Simulation summary

Formula & Symmetry & System & Method & Result & experiment \\
\hline
HfGeSi2O8 & P3m1, No. 156 & - & DFT-r2SCAN & lattice constant a 5.557 Å; c-axis lattice parameter 9.283 Å; density 2.911 g/cm^3; mean nearest-neighbour distance 1.653 Å; shortest O–neighbor distance in the first coordination shell 1.601 Å; first-shell O bond distance (max.) 1.942 Å & - \\
NiAs-type MoN & P63/mmc, No. 194 & ε_[0001] = -4.5%, uniaxial & DFT-PBE & lattice constant a 2.896 Å; c-axis lattice parameter 5.433 Å; density 9.253 g/cm^3; mean nearest-neighbour distance 2.154 Å; shortest N–neighbor distance in the first coordination shell 2.154 Å; first-shell N bond distance (max.) 2.154 Å & unstrained MoN (hexagonal): density 9.18 g/cm³ (theoretical density) \\
Ca3CrO4F & I4/mcm & - & PBE+U & lattice constant a 6.401 Å; c-axis lattice parameter 11.47 Å & - \\
NiAs-type AlAs & - & - & DFT-PBE & lattice constant a 3.793 Å; c-axis lattice parameter 5.980 Å; density 4.542 g/cm^3; mean nearest-neighbour distance 2.652 Å; min. NN distance for Al 2.652 Å & AlAs (F-43m): density 3.79 g/cm³ (298 K) \\
Fe2Co3Ni3 & Pmmm & +1.5% biaxial strain in the (001) plane & DFT-PBE & lattice constant a 3.574 Å; unit-cell parameter b 3.595 Å; c-axis lattice parameter 7.001 Å; density 8.577 g/cm^3; mean nearest-neighbour distance 2.496 Å; shortest Ni–neighbor distance in the first coordination shell 2.490 Å & - \\
Nb2SSe2Te & P3m1, No. 156 & - & PBE+D3(BJ) & lattice constant a 3.440 Å; c-axis lattice parameter 12.61 Å; density 6.469 g/cm^3; mean nearest-neighbour distance 2.579 Å; shortest Nb–neighbor distance in the first coordination shell 2.444 Å; first-shell Nb bond distance (max.) 2.599 Å & - \\
AlInCdO4 & R3m, No. 160 & ε_[11-20] = +2%, uniaxial & DFT-PBEsol & lattice constant a 3.317 Å; c-axis lattice parameter 26.86 Å; density 6.110 g/cm^3; mean nearest-neighbour distance 1.994 Å; shortest Al–neighbor distance in the first coordination shell 1.841 Å; first-shell Al bond distance (max.) 1.937 Å & - \\
Au2P3 & C2/m, No. 12 & ε_[001] = +1.5%, uniaxial & DFT-r2SCAN & lattice constant a 5.865 Å; unit-cell parameter b 14.36 Å; c-axis lattice parameter 4.801 Å; density 8.397 g/cm^3; mean nearest-neighbour distance 2.264 Å; shortest P–neighbor distance in the first coordination shell 2.206 Å & Au2P3 (C2/m): a = 5.863, b = 14.439, c = 4.674 Å (X-ray diffraction, on the paper's own axes) \\
Zn3MgS3Se & P3m1, No. 156 & - & DFT-PBEsol & lattice constant a 3.882 Å; c-axis lattice parameter 12.77 Å; density 3.942 g/cm^3; mean nearest-neighbour distance 2.345 Å & - \\
Nb2HfN3 & I4/mmm, No. 139 & - & DFT-PBEsol & lattice constant a 3.121 Å; c-axis lattice parameter 13.34 Å; density 10.38 g/cm^3; mean nearest-neighbour distance 2.172 Å; shortest N–neighbor distance in the first coordination shell 2.164 Å; first-shell N bond distance (max.) 2.340 Å & - \\
GeSi3C3Sn & P3m1, No. 156 & pressure: 6 GPa & rev-vdW-DF2 & lattice constant a 3.054 Å; c-axis lattice parameter 13.26 Å; density 4.832 g/cm^3; mean nearest-neighbour distance 1.986 Å; shortest Ge–neighbor distance in the first coordination shell 2.459 Å; first-shell Ge bond distance (max.) 2.459 Å & - \\
Al2Cu3 & C2/m, No. 12 & (001) plane strained biaxially by +1.5% & DFT-PBEsol & lattice constant a 8.757 Å; unit-cell parameter b 2.950 Å; c-axis lattice parameter 6.364 Å; density 6.345 g/cm^3; mean nearest-neighbour distance 2.527 Å; shortest Cu–neighbor distance in the first coordination shell 2.526 Å & unstrained Al2Cu3 (δ): density 6.25 g/cm³ \\
SnZnSe2 & - & sheet & DFT-r2SCAN & lattice constant a 3.997 Å; mean nearest-neighbour distance 2.554 Å; thickness excluding van der Waals radii 4.891 Å & - \\
SnGeSeTe & Pmn21 & - & rev-vdW-DF2 & lattice constant a 4.155 Å; unit-cell parameter b 11.39 Å; c-axis lattice parameter 4.710 Å; density 5.930 g/cm^3; mean nearest-neighbour distance 2.776 Å & - \\
PbSi2C3 & P3m1, No. 156 & pressure: 6 GPa & DFT-PBEsol & lattice constant a 3.246 Å; c-axis lattice parameter 8.086 Å; density 6.737 g/cm^3; mean nearest-neighbour distance 1.910 Å; shortest C–neighbor distance in the first coordination shell 1.818 Å; first-shell C bond distance (max.) 1.965 Å & - \\
Ni3PdGe2Si2 & Pm, No. 6 & - & DFT-PBEsol & lattice constant a 5.329 Å; unit-cell parameter b 3.401 Å; c-axis lattice parameter 5.823 Å; density 7.614 g/cm^3; mean nearest-neighbour distance 2.332 Å; conventional unit cell angle β 90.29 deg & - \\